Calculated properties

ZrSiC₂ [P3m1]
functional: GGA-PBEsol
remark: doubtful
mean electronic relative permittivity: 14.92
long-wavelength refractive index (mean over directions): 3.863

AlB2-type TaB₂, +1.8% shear, axes [1-100] and [0001]
functional: MACE-MPA-0 (machine-learned potential)
remark: without LO-TO splitting
highest zone-center phonon: 741 cm-1

Al₅Ta [P6₃22]
functional: EAM (force field)
volume: 17 Å³/atom

AuK₃O [Pm-3m], pressurized to 3 GPa
functional: GGA-PBEsol
remark: without LO-TO splitting
highest zone-center phonon: 306 cm-1

D022 VAl3 [I4/mmm]
functional: GGA-PBEsol
remark: doubtful
density of states within about 0.2 eV of the Fermi level: 0.205 states/eV per atom

AlIn₂N₃ [P-3m1]
functional: HSE06@PBE
computed smallest direct gap: 2.210 eV

Ti [P6/mmm], biaxially strained by -1.5% in the (0001) plane
functional: GFN1-xTB (tight binding)
lowest optical phonon at the zone centre (negative if imaginary): -61.23 cm⁻¹

rocksalt SnTe, pressurized to 1.5 GPa
functional: PET-OMAD-S (machine-learned potential)
volume: 30 Å³/atom
expt.: SnTe (Fm-3m) at ambient pressure: volume 31.11 Å³/atom (diffraction)

ZB InP, under uniaxial strain of +2% in the [111] direction, other dimensions fixed
functional: HSE
computed smallest direct gap: 1.152 eV
expt.: unstrained InP (F-43m): band gap 1.29 eV (298 K)

YB₂ [P6/mmm], at the lattice parameters of ScB₂
functional: GGA-PBE
remark: without LO-TO splitting
highest zone-center phonon: 766 cm-1

TiNb₂C₃ [Immm]
functional: GGA-PBEsol
lattice constant a: 3.114 Å
lattice constant b: 4.400 Å
lattice constant c: 9.334 Å
density: 7.004 g/cm³
mean distance to the nearest neighbour: 2.184 Å

Ni₃Mg₂B [R-3m]
functional: SevenNet-0 (machine-learned potential)
volume: 12 Å³/atom

ordered Ge₀.₅Si₀.₅C [R3m], biaxially strained by +1% in the (0001) plane
functional: GGA-PBEsol
energy relative to the unstrained cell: 3.324 meV/atom
mean in-plane stress, positive in tension: 4.729 GPa

w-BAs
functional: GFN1-xTB (tight binding)
volume: 13 Å³/atom
expt.: BAs (F-43m): volume 13.63 Å³/atom (diffraction)

ZnK₄As₂ [R-3m], pressurized to 1.5 GPa
functional: DFT-LDA
remark: doubtful
hole mass (harmonic mean over directions): 2.253 m_e

rutile GeO₂, pressurized to 12 GPa
functional: r2SCAN+D3(BJ)
volume: 9 Å³/atom
expt.: GeO2 (P42/mnm) at ambient pressure: volume 9.21 Å³/atom (diffraction)

SiS₂ [P3₂21]
functional: HSE06@PBE
computed smallest direct gap: 3.510 eV

rhombohedral AlLaO₃ [R-3c], biaxially strained by +1% in the (0001) plane
functional: GGA-PBEsol
energy relative to the unstrained cell: 2.853 meV/atom
mean in-plane stress, positive in tension: 4.262 GPa

L12 ScAl3 [Pm-3m], at 10 GPa
functional: r²SCAN
volume: 16 Å³/atom

TaAs2 [I4/mmm]
functional: GGA-PBEsol
elastic Debye temperature: 371.6 K

rocksalt SrS [Fm-3m], biaxially strained by +4.5% in the (111) plane
functional: GGA-PBEsol
static dielectric constant: 13
expt.: unstrained SrS (Fm-3m): static permittivity 9.4

zinc-blende AlAs [F-43m], +0.5% uniaxial strain along [001]
functional: DFT-LDA
remark: doubtful
electron effective mass: 0.31 m_e
expt.: unstrained AlAs (zincblende, F-43m): electron mass 0.35 m_e (X minimum)

antifluorite Li₂S [Fm-3m]
functional: GW (G0W0@PBE)
computed band gap: 5.0 eV

ordered Mg₀.₅Hg₀.₅S [P-4m2]
functional: SevenNet-l3i5 (machine-learned potential)
elastic constant C44: 20.52 GPa
Poisson's ratio (Hill average): 0.354
longitudinal speed of sound in a polycrystal: 3.716 km/s
transverse speed of sound in a polycrystal: 1.765 km/s
elastic Debye temperature: 202.0 K